Calculated properties

Task: estimate the PBEsol result for IrPdCuAl (space group F-43m) (+0.5% uniaxial strain along [110]) (remark: without LO-TO splitting).
Answer: highest-frequency Γ mode without LO–TO splitting 301 cm-1

Q: What does r2SCAN give for Cu<sub>4</sub>Rh (space group I4/mmm)?
A: The density of states within about 0.2 eV of the Fermi energy is 0.766 states/eV per atom, the direction-averaged Drude plasma frequency is 6.067 eV, the basal-plane Drude plasma energy ħω_p is 6.554 eV, the free-carrier plasma energy in the c direction is 4.954 eV, the direction-averaged ρλ is 7.253 10⁻¹⁶ Ω m² and the ab-plane ρ × λ is 6.206 10⁻¹⁶ Ω m².

Q: What does rVV10 give for Sn<sub>3</sub>S<sub>3</sub>Se<sub>2</sub>Te (space group P3m1) (remark: without LO-TO splitting)?
A: The highest-frequency Γ mode without LO–TO splitting is 298 cm-1.

Task: estimate the PET-OMat-S (machine-learned potential) result for Zn<sub>2</sub>CdMgS<sub>4</sub> (space group Cm) (ε<sub>biax</sub> = +1.6% in the (001) plane).
Answer: energy relative to the unstrained structure 2.979 meV per atom and ⟨σ<sub>∥</sub>⟩ (tension positive) 1.322 GPa

Task: estimate the CHGNet 0.3.0 (machine-learned potential) result for NiYB<sub>2</sub> (space group Amm2).
Answer: lowest zone-center optical phonon frequency (negative if imaginary) 101.2 cm-1

Task: estimate the SevenNet-l3i5 (machine-learned potential) result for Sn<sub>2</sub>ZnMg<sub>3</sub>O<sub>8</sub> (space group R-3m).
Answer: mean atomic volume 11.7 Å³ per atom

Task: estimate the SevenNet-0+D3(BJ) (machine-learned potential) result for CdCu<sub>2</sub>SiSe<sub>2</sub>Te<sub>2</sub> (space group C2).
Answer: Hill shear modulus 11.16 GPa, Young's modulus E in the Hill approximation 31.45 GPa, Poisson's ratio ν<sub>H</sub> in the Hill approximation 0.408, longitudinal sound speed in the polycrystalline material 3.534 km/s, polycrystalline transverse sound velocity 1.391 km/s and Debye temperature derived from elastic moduli 161.6 K

Q: What does PBEsol give for MoP (space group P-6m2)?
A: The bulk modulus K is 238 GPa.
In the lab, it shows a bulk modulus of 213 GPa (WC-type hexagonal, powder, 300 K, high-pressure synchrotron XRD).